| crystal | space group | case | method | remark | result | observed |
|---|---|---|---|---|---|---|
| AlPd$_2$Ta | P4/mmm, no. 123 | (001) biaxial strain, ε$_∥$ = +2%, ε$_⊥$ = 0 | HSE06 hybrid DFT | - | calculated electronic band gap 0.00 eV | - |
| Lu$_2$S$_3$ | C2/c, no. 15 | - | PET-OMat-S+D3(BJ) (machine-learned potential) | - | direction-averaged lattice contribution to the thermal conductivity at 300 K 4.660 W m-1 K-1; direction-averaged lattice contribution to the thermal conductivity at 300 K with every element isotopically pure 4.682 W m-1 K-1 | - |
| HgO$_2$ | Pa$\bar{3}$, no. 205 | - | DFT (PBEsol) | without LO-TO splitting | maximum zone-center phonon frequency (no LO-TO splitting) 789 cm^-1 | - |
| L12 Rh$_3$Ti | - | - | DFT-LDA | without LO-TO splitting | maximum zone-center phonon frequency (no LO-TO splitting) 232 cm^-1 | - |
| Ca$_6$SeS$_4$ | C2/m, no. 12 | - | SCAN0 | - | calculated electronic band gap 1.75 eV | - |
| Ga$_3$BP$_4$ | R3m, no. 160 | -2% axial strain in the [0001] direction | PET-MAD-S 1.6 (machine-learned potential) | - | volume per atom 17.8 A^3/atom | - |
| stannite-type SnCdCu$_2$Se$_4$ | - | ε$_{biax}$ = -3.6% in the (100) plane | CHGNet 0.3.0 (machine-learned potential) | - | volume per atom 25.1 A^3/atom | unstrained SnCdCu2Se4 (I-42m): volume 24.26 Å³/atom (diffraction) |
| In$_3$PtRh$_2$Mg$_3$ | P$\bar{6}$2m, no. 189 | - | vdW-DF-C09 | doubtful: it includes the strain energy of another functional's geometry | formation energy -0.43 eV per atom | - |
| In$_2$Cu$_3$ScO$_6$ | P$\bar{3}$m1, no. 164 | - | PET-MAD-S 1.6 (machine-learned potential) | - | arithmetic mean of the Voigt and Reuss shear moduli 41.82 GPa; modulus of elasticity (Hill average) 114.0 GPa; C$_{11}$ 190.1 GPa; C$_{12}$ 75.87 GPa; C$_{13}$ 109.0 GPa; C$_{33}$ 356.5 GPa | - |
| HfTiMoPt | P4mm | - | DFT (PBEsol) | without LO-TO splitting | maximum zone-center phonon frequency (no LO-TO splitting) 285 cm^-1 | - |
| Al$_2$CuNi$_3$ | P3m1, no. 156 | - | EAM (force field) | doubtful: it relaxed to a cell whose proportions differ from the given one's by over 8% | arithmetic mean of the Voigt and Reuss shear moduli 36.36 GPa; modulus of elasticity (Hill average) 95.47 GPa; C$_{11}$ 129.6 GPa; C$_{12}$ 66.35 GPa; C$_{13}$ 50.33 GPa; C$_{33}$ 173.8 GPa | - |
| NiPdF$_6$ | R$\bar{3}$, no. 148 | +2.25% shear deformation between [0001] and [11$\bar{2}$0] | r2SCAN meta-GGA | without LO-TO splitting | maximum zone-center phonon frequency (no LO-TO splitting) 579 cm^-1 | - |